Simulation summary

PET-OMat-S (machine-learned potential) gives Ca2EuZn2Ga in I4/mmm a mean atomic volume of 25.5 Å3/atom.
MACE-MPA-0 (machine-learned potential) predicts that monoclinic AgO3Se in No. 11 has a mean atomic volume of 13.6 Å3/atom.
PET-MAD-S 1.6 (machine-learned potential) predicts that cubic CsORb in No. 216 has a mean atomic volume of 28.3 Å3/atom.
PET-OMAD-S (machine-learned potential) predicts that Ba2AuSi in R3m has a mean atomic volume of 38.1 Å3/atom.
PET-OMAD-S (machine-learned potential) predicts that PbF2 in Fm-3m has a mean atomic volume of 17.1 Å3/atom. Experiment gives it a volume of 17.46 Å³/atom (diffraction).
HISS gives rhombohedral AlIn4P5 in No. 160 a mean atomic volume of 24.2 Å3/atom.
MACE-MPA-0+D3(BJ) (machine-learned potential) gives rhombohedral BaCO3 in No. 160 ((0001) in-plane biaxial strain of +0.5%) a mean atomic volume of 15.6 Å3/atom. As measured, unstrained BaCO3 (Pnma) has a volume of 15.23 Å³/atom (298 K, diffraction).
r²SCAN+D3(BJ) predicts that rhombohedral AsMg2O6Sb in No. 148 has a mean atomic volume of 11.6 Å3/atom.
r²SCAN+rVV10 predicts that trigonal Hf3SSeTe4 in No. 156 has a mean atomic volume of 28.4 Å3/atom.
PET-OMAD-S (machine-learned potential) gives GaSb (under an applied pressure of 2 GPa) a mean atomic volume of 27.4 Å3/atom.
vdW-DF-cx gives tetragonal AlInPd2 in No. 123 a mean atomic volume of 16.0 Å3/atom.
HISS predicts that cubic Ga4Mn in No. 229 ((001) in-plane biaxial strain of +1%) has a mean atomic volume of 18.5 Å3/atom.
HSE06 gives hexagonal CoMo3Rh2 in No. 187 (under an applied pressure of 8 GPa) (remark: doubtful) a mean atomic volume of 13.7 Å3/atom.
r2SCAN predicts that rhombohedral La6MoO12 in No. 148 ((10-10) in-plane biaxial strain of +0.75%) has a mean atomic volume of 16.1 Å3/atom.
r2SCAN gives tetragonal AsPd5Pt in No. 123 a mean atomic volume of 15.6 Å3/atom.
PET-OMat-S (machine-learned potential) gives monoclinic Br4HfI2Rb2 in No. 12 (-1.2% [010] uniaxial strain) a mean atomic volume of 41.0 Å3/atom.
PET-MAD-S 1.6 (machine-learned potential) gives rhombohedral MgS4Zn3 in No. 160 a mean atomic volume of 20.3 Å3/atom.
r²SCAN+rVV10 gives orthorhombic AgAu2Ni2Sn in No. 44 a mean atomic volume of 16.2 Å3/atom.
PET-OMAD-S (machine-learned potential) gives monoclinic InSbTe4 in No. 12 a mean atomic volume of 29.9 Å3/atom.
r2SCAN gives orthorhombic RuV5 in No. 65 ((100) in-plane biaxial strain of +1.5%) a mean atomic volume of 13.3 Å3/atom.
PBEsol gives orthorhombic AsCuKNa in No. 40 a mean atomic volume of 24.0 Å3/atom.
MACE-MPA-0 (machine-learned potential) predicts that trigonal As2SSc3 in No. 164 has a mean atomic volume of 19.7 Å3/atom.
PET-OMat-S (machine-learned potential) gives orthorhombic AlSn3Ta2 in No. 42 a mean atomic volume of 22.7 Å3/atom.
r2SCAN gives Sc2PbTiO6 in R3 (+3.6% biaxial strain in the (0001) plane) a mean atomic volume of 13.0 Å3/atom.
r2SCAN predicts that tetragonal Al5As6Ga in No. 115 has a mean atomic volume of 22.8 Å3/atom.
PBEsol gives O3SiZn ilmenite (-2.25% [1-100] uniaxial strain) a mean atomic volume of 8.9 Å3/atom. In the lab, unstrained O3SiZn (C2/c) shows a volume of 11.05 Å³/atom (diffraction).
MACE-MPA-0 (machine-learned potential) gives rhombohedral BaLuTe2 in No. 166 a mean atomic volume of 34.6 Å3/atom.
r2SCAN gives rhombohedral C2TaTi3 in No. 166 a mean atomic volume of 13.4 Å3/atom.
PET-MAD-S 1.6 (machine-learned potential) gives Hg5STe4 in R3m a mean atomic volume of 33.6 Å3/atom.
r2SCAN gives CdHg4S5 in I-4 a mean atomic volume of 25.9 Å3/atom.
HSE06+D3(BJ) predicts that Cu2VTe3S in Cm has a mean atomic volume of 23.5 Å3/atom.
r²SCAN+rVV10 gives TaCo2Al in Fm-3m a mean atomic volume of 12.9 Å3/atom.